MoRuCoPtSi8 (P2/m) / GGA-PBE / volume per atom: 15.1 Å³/atom
As1 Ga1 In2 N2 (No. 44) / GGA-PBEsol / volume per atom: 17.5 Å³/atom
cadmium mercury telluride (Cd₂HgTe₃) (No. 6) / PBEsol+D3 / volume per atom: 33.5 Å³/atom
Cu1 Li2 Mo1 O8 W1 (No. 1) / PET-OMat-S (machine-learned potential) / volume per atom: 11.2 Å³/atom
Fe2RuCo3Ni6 (Cm) / GGA-PBEsol / volume per atom: 10.7 Å³/atom
In8Al3GaP12 (P1) / PET-OMAD-S (machine-learned potential) / volume per atom: 23.6 Å³/atom
Ru₃Co intermetallic (No. 44) / GGA-PBEsol / volume per atom: 12.6 Å³/atom
scandium aluminum indium nitride (Sc₆AlInN₈) (No. 8) / GGA-PBEsol / volume per atom: 11.0 Å³/atom
AuIn₄ intermetallic (No. 68) / GGA-PBEsol / volume per atom: 24.2 Å³/atom
TaMo₄ intermetallic (No. 69) / EAM (force field) / volume per atom: 16.0 Å³/atom
B1 Sc3 Sn1 (No. 221) / GGA-PBEsol / volume per atom: 19.5 Å³/atom [measured: volume = 19.10 Å³/atom (diffraction)]
ordered InTe₀.₅Se₀.₅ (No. 186) / r2SCAN+D3(BJ) / volume per atom: 32.8 Å³/atom
magnesium cadmium zinc sulfide (MgCd₂ZnS₄) (No. 156) / MACE-MPA-0 (machine-learned potential) / volume per atom: 24.0 Å³/atom
Co3NiAl4 (Im-3m) / GGA-PBEsol / volume per atom: 11.4 Å³/atom
CaZrSi2 (Amm2) / GGA-PBE / volume per atom: 20.1 Å³/atom
Al1 As5 Ga7 P1 Sb2 (No. 6) / GGA-PBEsol / volume per atom: 23.8 Å³/atom